Calculated properties

At the HSE06 hybrid DFT level, monoclinic Mg4ZnCdS6 (space group C2, monoclinic) shows a volume of 17.8 Å³/atom. At the HSE06+D3(BJ) level, trigonal TaW2S2Se4 (space group P3m1, trigonal) (at 2 gigapascals) shows a volume of 18.7 Å³/atom. When Ca3WO6 (P21/c) at ambient pressure is measured, the volume is 12.91 Å³/atom (diffraction). According to HSE06 hybrid DFT, double perovskite Ca3WO6 (at 4.5 gigapascals) has a volume of 12.5 Å³/atom. At the DFT (PBEsol) level, tetragonal Ge4SSe2Te (space group P4/mmm, tetragonal) shows a volume of 22.1 Å³/atom. At the DFT (PBEsol) level, rhombohedral B5P2Bi2Sb (space group R3m, rhombohedral) shows a volume of 16.1 Å³/atom. According to r2SCAN meta-GGA, tetragonal TiNi6Ga (space group P4/mmm, tetragonal) has a volume of 11.2 Å³/atom. As measured, ZrSe3 (P21/m) at ambient pressure has a volume of 23.89 Å³/atom (diffraction). According to r2SCAN+D3(BJ), ZrSe3 (space group Cmcm) (at 4.5 GPa) has a volume of 22.2 Å³/atom. At the r2SCAN meta-GGA level, rhombohedral Ta4Co7Ag (space group R-3m, rhombohedral) (uniaxially strained by -3% along [1-100]) shows a volume of 13.3 Å³/atom.